Simulation summary

At the SevenNet-l3i5 (machine-learned potential) level, Y4CSn2 (space group I4/mmm) shows a lowest optical phonon at the zone centre (negative if imaginary) of 66.70 cm⁻¹.
At the LAK level, MnHf2 (space group I4/mmm) shows an energy of formation of 0.21 eV/atom.
At the rMS-RPBEl level, Ta4NbFe (space group C2/m) shows a density of states within about 0.2 eV of the Fermi level of 0.785 states/eV per atom, a spin polarisation near the Fermi level of 0.10 % and a largest spin moment on one atom of 1.060 μB.
At the TASK level, Al4Fe2Mn (space group R-3m) (pressurized to 5 GPa) shows a density of states within about 0.4 eV of the Fermi level of 0.530 states/eV per atom and a largest spin moment on one atom of 3.633 μB.
At the r2SCAN meta-GGA level, AlMn4C2As (space group P-6m2) (ferromagnetic order) shows a volume of 11.4 Å³/atom.
At the optB88-vdW level, Cu3AsTe4 (space group I-42m) shows a density of states within about 0.2 eV of the Fermi level of 0.391 states/eV per atom.
At the DFT (PBEsol) level, Mg3N2 (space group P-3m1) (biaxially strained by +1.5% in the (11-20) plane) shows a calculated smallest direct gap of 1.559 eV. Experimentally, unstrained Mg3N2 (Ia-3) has a band gap of 2.8 eV.
At the r2SCAN meta-GGA level, Zn17Y2 (space group R-3m) shows a reflectance at 589 nm of 59.03 %, a refractive index at 589 nm of 3.998, an extinction coefficient at 589 nm of 3.749, a refractive index at 193 nm of 0.488 and an extinction coefficient at 193 nm of 2.181.
At the HSE06+D3(BJ) level, Hf2ZrNbS8 (space group P3m1) (+0.8% uniaxial strain along [1-100]) shows a calculated band gap of 0.00 eV.
According to PET-OMAD-S (machine-learned potential), CuSn2Te3 (space group Immm) (+2.4% uniaxial strain along [100]) has a volume of 26.6 Å³/atom.
At the B3PW91 level, GeSb6S10 (space group R-3m) shows a calculated band gap of 1.23 eV.
At the HSE06 hybrid DFT level, Co2FePtNi4Pd4 (space group P1) shows an energy of formation of -0.32 eV/atom.
At the EAM (force field) level, AlCu3Pt4 (space group I4/mmm) (remark: doubtful: it relaxed to a cell whose proportions differ from the given one's by over 8%) shows a shear modulus (Hill average) of 54.74 GPa, a Young's modulus (Hill average) of 150.0 GPa, an elastic constant C11 of 248.9 GPa, an elastic constant C12 of 173.4 GPa, an elastic constant C13 of 171.6 GPa and an elastic constant C33 of 214.8 GPa.
According to r2SCAN meta-GGA, PdNiHf8 (space group P4/mmm) (uniaxially strained by +2% along [110]) has a volume of 20.1 Å³/atom.
According to MACE-MPA-0 (machine-learned potential), Co3PdSiGe3 (space group Cm) (biaxially strained by -2.4% in the (100) plane) has a volume of 13.5 Å³/atom.
According to r2SCAN+rVV10, Nb3W6Mo2 (space group C2/m) has a density of states within about 0.4 eV of the Fermi level of 0.429 states/eV per atom.
At the DFT (PBEsol) level, AlMo4Ti (space group C2/m) (uniaxially strained by +1.5% along [001]) shows a volume of 15.4 Å³/atom.
According to HSE12, ramsdellite TiO2 (space group Pnma) (+2% biaxial strain in the (100) plane) has a calculated smallest direct gap of 4.670 eV. As measured, unstrained TiO2 (anatase, I41/amd) has a smallest direct gap of 3.5 eV.
According to PET-OMat-S (machine-learned potential), YRh4Si6 (space group I-42m) has an elastic constant C44 of 70.96 GPa, a Poisson's ratio (Hill average) of 0.389, a longitudinal speed of sound in a polycrystal of 5.694 km/s, a transverse speed of sound in a polycrystal of 2.425 km/s and an elastic Debye temperature of 321.5 K.
According to PET-OMat-S (machine-learned potential), PbLu3C (space group Pm-3m) has a longitudinal speed of sound in a polycrystal of 3.890 km/s, a transverse speed of sound in a polycrystal of 2.381 km/s and an elastic Debye temperature of 279.8 K.
At the DFT (PBEsol) level, ZnCuLaGe2 (space group I-4m2) shows an energy of formation of -0.55 eV/atom.
At the SCAN+rVV10 level, Al5Ir2Nb (space group I4/mmm) shows a density of states within about 0.2 eV of the Fermi level of 0.085 states/eV per atom.
According to r2SCAN meta-GGA, TiMnO3 (space group R3c) (remark: not the ground state) has a volume of 10.7 Å³/atom. When TiMnO3 (R-3) is measured, the volume is 10.89 Å³/atom (diffraction).
According to HSE06+D3, C2H8FN4O4P (space group Cc) has a lattice constant a of 6.554 Å, a lattice constant b of 6.968 Å, a lattice constant c of 16.27 Å, a density of 1.821 g/cm³, a mean distance to the nearest neighbour of 1.151 Å and a β of the conventional cell of 97.36 °. Experiment gives C2H8FN4O4P (Cc) a = 6.657, b = 6.995, c = 16.288 Å (single crystal, 119.8 K, single-crystal X-ray diffraction, on the paper's own axes).
At the r2SCAN meta-GGA level, In3Ca (space group Pm-3m) (in the unit cell of CaPb3) shows a longitudinal speed of sound in a polycrystal of 2.633 km/s, a transverse speed of sound in a polycrystal of 1.508 km/s and an elastic Debye temperature of 160.8 K.
At the r2SCAN+D3(BJ) level, C7H5As (space group Pc) (remark: doubtful) shows a hole mass (harmonic mean over directions) of 1.701 m_e.
According to DFT (PBEsol), NaK7O4 (space group Imm2) has a volume of 24.1 Å³/atom.
At the r2SCANh level, Al7P6Sb (space group Cm) (pressurized to 1 GPa) shows a calculated smallest direct gap of 1.277 eV.
At the r2SCAN+rVV10 level, HfTe5 (space group Cmcm) shows a density of 6.719 g/cm³, a mean distance to the nearest neighbour of 2.879 Å, a lattice constant a of 3.980 Å, a lattice constant b of 14.73 Å, a lattice constant c of 13.77 Å and a mean distance from the Hf site to its 8 nearest neighbours of 2.957 Å. In experiments on it, the density is 6.858 g/cm³ (X-ray lattice constants) and a = 3.974, b = 14.492, c = 13.73 Å (diffraction, on the paper's own axes).
According to PET-OMat-S (machine-learned potential), InH3 (space group R-3c) (pressurized to 10 GPa) has a volume of 9.3 Å³/atom.
At the vdW-DF-C09 level, Si5C3 (space group P-4m2) (pressurized to 6 GPa) shows a calculated band gap of 0.00 eV.
According to MS1, Ga5P2AsSb2 (space group I-4m2) has an energy of formation of -0.24 eV/atom.